{"formula": "HfSnS2Se2", "sg": "Pm", "xc": "PBE+D3(BJ)", "bulk modulus B [GPa]": 33}
{"formula": "Al3GaSc2N6", "sg": "C2/m", "xc": "GGA-PBEsol", "bulk modulus B [GPa]": 234}
{"formula": "Cd2STe", "sg": "P3m1", "xc": "PET-OMat-S (machine-learned potential)", "bulk modulus B [GPa]": 42}
{"formula": "bismuth tribromide (BiBr3)", "sg": "C2/m", "xc": "LDA", "bulk modulus B [GPa]": 15}
{"formula": "bcc tantalum metal", "xc": "GGA-PBE", "bulk modulus B [GPa]": 196, "measured": "bulk modulus = 200 GPa (300 K)"}
{"formula": "WTaS4", "sg": "Pmma", "xc": "PBE+D3(BJ)", "bulk modulus B [GPa]": 61}
{"formula": "InAl2Ga3N6", "sg": "P31m", "xc": "r²SCAN", "bulk modulus B [GPa]": 191}
{"formula": "ZnCdMgO3", "sg": "Cm", "xc": "SevenNet-l3i5 (machine-learned potential)", "bulk modulus B [GPa]": 109}
{"formula": "Re2Nb3Sc", "sg": "Imm2", "xc": "PET-OMAD-S (machine-learned potential)", "bulk modulus B [GPa]": 188}
{"formula": "AsPNb2O8", "sg": "Pc", "xc": "SevenNet-0 (machine-learned potential)", "bulk modulus B [GPa]": 54}
{"formula": "Ni4GeSi3", "sg": "R3", "xc": "PET-OMat-S (machine-learned potential)", "bulk modulus B [GPa]": 163}
{"formula": "Sn2CGe", "sg": "R3m", "xc": "LDA", "bulk modulus B [GPa]": 78}
{"formula": "TaScBa2O6", "sg": "Amm2", "xc": "GGA-PBE", "bulk modulus B [GPa]": 118}
{"formula": "Zr6ScMgSi8", "sg": "C2", "xc": "PET-OMAD-S (machine-learned potential)", "bulk modulus B [GPa]": 121}
{"formula": "ScAl2In3N6", "sg": "C2/m", "xc": "PET-MAD-S 1.6 (machine-learned potential)", "bulk modulus B [GPa]": 217}
{"formula": "tantalum phosphide (TaP)", "sg": "P-6m2", "xc": "GGA-PBE", "bulk modulus B [GPa]": 203, "measured": "TaP (I41md): bulk modulus = 225 GPa (synchrotron XRD in a diamond anvil cell)"}
{"formula": "Zr2Hf3C5", "sg": "Immm", "xc": "SevenNet-l3i5 (machine-learned potential)", "bulk modulus B [GPa]": 232}
{"formula": "Al2CuNi", "sg": "P4/mmm", "xc": "PET-OMat-S (machine-learned potential)", "bulk modulus B [GPa]": 137}
{"formula": "Pb2AuCu3Zr3", "sg": "P-62m", "xc": "SevenNet-l3i5 (machine-learned potential)", "bulk modulus B [GPa]": 92}
{"formula": "Bi4Sb2Te9", "sg": "C2/m", "xc": "PET-OMat-S+D3(BJ) (machine-learned potential)", "bulk modulus B [GPa]": 36}
{"formula": "Ti3GeN4O2", "sg": "P1", "xc": "MACE-MPA-0 (machine-learned potential)", "bulk modulus B [GPa]": 59}
{"formula": "IrMo2TiO8", "sg": "P2/m", "xc": "MACE-MPA-0 (machine-learned potential)", "bulk modulus B [GPa]": 203}
{"formula": "Pb2SnLa", "sg": "P4/mmm", "xc": "GGA-PBE", "bulk modulus B [GPa]": 49}
{"formula": "GeSSe", "sg": "P3m1", "xc": "MACE-MPA-0+D3(BJ) (machine-learned potential)", "bulk modulus B [GPa]": 44}
{"formula": "Ta2AsP", "sg": "Imm2", "xc": "GGA-PBE", "bulk modulus B [GPa]": 189}
{"formula": "In2Ga4P3As3", "sg": "Cm", "xc": "PET-OMat-S (machine-learned potential)", "bulk modulus B [GPa]": 61}
{"formula": "HgSc3NaSb3As", "sg": "R3m", "xc": "PET-OMat-S (machine-learned potential)", "bulk modulus B [GPa]": 37}
{"formula": "InAlGaScO6", "sg": "R3", "xc": "LDA", "bulk modulus B [GPa]": 198}
{"formula": "SnGeSi2O8", "sg": "C2", "xc": "GGA-PBE", "bulk modulus B [GPa]": 16}
{"formula": "Al3Ga2InAs5P", "sg": "Cm", "xc": "GGA-PBEsol", "bulk modulus B [GPa]": 70}
{"formula": "Be3MgO4", "sg": "P3m1", "xc": "SevenNet-l3i5 (machine-learned potential)", "bulk modulus B [GPa]": 171}
{"formula": "Al6AsP2Sb3", "sg": "Cm", "xc": "GGA-PBEsol", "bulk modulus B [GPa]": 64}